Calculated properties

Task: estimate the HSE06+D3 result for Ag2HgSnSe4 (Pmn21).
Answer: net magnetic moment 0.0 μB per atom

Q: What does r²SCAN give for orthorhombic scandium platinum silicide ScPtSi (Pnma)?
A: The phonon-limited resistivity at 300 K along the best direction in r2SCAN is 17.88 μΩ cm.

Q: What does HSE06 with independent particles, at long wavelengths give for O3-NaScO2 (R-3m) (wavelength: 589)?
A: The long-wave refractive index by independent particles on HSE06's bands is 1.81 and the long-wave birefringence by independent particles on HSE06's bands is 0.095.

Q: What does HSE06, on the structure from r2SCAN+U give for cubic magnesium iron oxide Mg₃FeO₄ (Pm3̄m)?
A: The electronic permittivity is 3.46.

Q: What does DD-RSH-CAM with spin-orbit coupling give for rhombohedral lanthanum yttrium sulfide LaY₃S₆ (R3̄)?
A: The calculated excess of the least direct gap over the band gap by DD-RSH-CAM is 0.00 eV.

Task: estimate the r²SCAN result for hexagonal scandium gold silicide ScAuSi (P6̄m2).
Answer: net magnetic moment 0.0 μB per atom

Q: What does revTPSS give for rock-salt YAs (Fm-3m)?
A: The volume is 24 Å³ per atom.
As measured, YAs (Fm-3m) has a volume of 24.21 Å³/atom (diffraction).

Q: What does r²SCAN give for triclinic intermetallic Mg₄In₅Ga (P1̄)?
A: The formation energy is -0.1 eV per atom.